Simulation summary

Compound & Symmetry & Case & Theory & Calculated band gap [eV] & experimental value \\
\hline
monoclinic Mo$_{2}$SSe$_{3}$ & P2$_{1}$/m & sheet, 1 ML & GLLB-SC & 2.19 & - \\
Pb$_{2}$SSe & - & sheet & HSE06 & 1.86 & - \\
Zr3TiSe8 & Pmm2 & - & PBE+D3(BJ) & 0.21 & - \\
rock-salt MgSe & - & - & HSE06 & 2.64 & MgSe (zinc blende, F-43m): band gap = 4.05 eV (300 K) \\
tetragonal SiS2 & I-42d & - & PW91 & 3.28 & - \\
MoSeTe & - & sheet & LDA (VWN) & 1.28 & - \\
rock-salt ZnO & Fm-3m & (001) surface, 8.5 Å film & PBE0@PBE & 3.29 & bulk ZnO (wurtzite, P63mc): band gap = 3.2 eV \\
3C-GaP & - & - & PBE0 & 3.05 & band gap = 2.26 eV (300 K) \\